At the HSE06 level, C10H8Br2F2Sb2Ni (P-1) (remark: doubtful) shows a calculated band-gap energy of 0.31 eV.
According to PBEsol, AlGa6AsSb6 (R3m) (-1% (0001) biaxial strain) has a calculated band-gap energy of 0.00 eV.
At the GW (G0W0@HSE06) level, Cs5AuAs2 (cesium gold arsenide) (R-3m) shows a calculated band-gap energy of 1.72 eV.
According to PBEsol, Ca3LaSe4 (calcium lanthanum selenide) (Cmmm) (uniaxial [010] strain of -2.25%) has a calculated band-gap energy of 0.00 eV.
According to PBEsol+D3(BJ), LiBa4Bi3O12 (lithium barium bismuth oxide) (Im-3m) (uniaxial [111] strain of +2%) has a calculated band-gap energy of 0.37 eV.
According to BEEF-vdW, intermetallic Ta5Ru (C2/m) (-1.5% (001) biaxial strain) has a calculated band-gap energy of 0.00 eV.
At the PBE0@PBE level, layered hexagonal MoMgN2 ((0001)-plane biaxial strain: +3%, cell clamped out of plane) shows a calculated band-gap energy of 1.45 eV.
At the HSE06+D3 level, In4Se5S3 (Cm) (Cm configuration, 40% heteroatomic pairs) shows a calculated band-gap energy of 1.05 eV.
At the HSE06 level, intermetallic Ti2Ru7 (Fmmm) (uniaxial [001] strain of +1.5%) shows a calculated band-gap energy of 0.00 eV.
At the LDA level, Mn3Al2Ge (manganese aluminum germanide) (Cmmm) shows a calculated band-gap energy of 0.00 eV.
At the HSE06 level, NaAgI6 (sodium silver iodide) (P-1) ((001)-plane biaxial strain: +1.5%, cell clamped out of plane) shows a calculated band-gap energy of 0.88 eV.
According to PBEsol, GaCuOSe (P3m1) has a calculated band-gap energy of 0.00 eV.
At the HSE06 level, Ru2Hf2SiGe3 (Amm2) (lattice fixed to that of Hf2Ni2SiGe3) shows a calculated band-gap energy of 0.00 eV.
According to r2SCAN, La2OS2 (P4/nmm) has a calculated band-gap energy of 0.33 eV.
In experiments on C4H8N2O3 (P21) at ambient pressure, the optical gap is 4.95 eV (powder, 300 K, optical absorption onset). At the optB88-vdW level, C4H8N2O3 (P2_1) (pressure: 3 GPa) shows a calculated band-gap energy of 4.33 eV.
At the LAK level, selenium trioxide (P-42_1c) shows a calculated band-gap energy of 3.19 eV.
According to HSE06, Sn2Cd6Se6TeS (Imm2) has a calculated band-gap energy of 0.00 eV.
According to PBEsol+DMFT, Nb3TeCl7 (P3m1) has a calculated band-gap energy of 0.43 eV.
Measurements on unstrained GaSe (P63/mmc) find a band gap of 2.0 eV. At the HSE06+D3 level, β-gallium selenide (uniaxial [11-20] strain of +1%) shows a calculated band-gap energy of 1.84 eV.
At the HSE06+D3(BJ) level, C10H2CuF12O4 (P-1) (pressure: 1 GPa) shows a calculated band-gap energy of 3.76 eV.
At the HSE06+D3 level, CH3N3O2S (P-1) (under uniaxial strain of +3% in the [001] direction, other dimensions fixed) shows a calculated band-gap energy of 5.83 eV.
According to HSE06, Tl3SeO3F3 (R3m) has a calculated band-gap energy of 3.42 eV.
According to evGW0@r²SCAN, cubic perovskite cesium cadmium fluoride has a calculated band-gap energy of 6.73 eV.
According to PBEsol0, SnAg2S2Te (Imm2) has a calculated band-gap energy of 1.55 eV.
In the lab, RbGdS2 (R-3m) shows a band gap of 3.86 eV (doped, band edge in photoluminescence excitation). According to PBEsol, RbGdS2 (P63/mmc) has a calculated band-gap energy of 1.86 eV.
At the PBEsol level, intermetallic MoPt2 (Immm) (+1% (010) biaxial strain) shows a calculated band-gap energy of 0.00 eV.
As measured, unstrained VC0.5 (alloy, orthorhombic, Pbcn) has a band gap of 0 eV (a metal, no gap). At the HISS level, CV2 (P-3m1) (-1.2% uniaxial strain along [0001]) shows a calculated band-gap energy of 0.00 eV.
Measurements on PbS (Fm-3m) at ambient pressure find a band gap of 0.4 eV (298 K). According to r²SCAN+rVV10, lead sulfide (Cmcm) (pressure: 6 GPa) has a calculated band-gap energy of 1.19 eV.
At the HSE06 level, TaCu3S3Te (R3m) shows a calculated band-gap energy of 2.52 eV.
According to rMGGAC, GaAlCs2C4O12 (P-1) (uniaxial [100] strain of +2%) has a calculated band-gap energy of 5.21 eV.
At the HSE06 level, Bi3As5Te6 (Pm) (-1% (001) biaxial strain) shows a calculated band-gap energy of 0.00 eV.
According to vdW-DF3-opt1, Al3Ga5TeSe7 (P3m1) (-1.5% (0001) biaxial strain) has a calculated band-gap energy of 0.32 eV.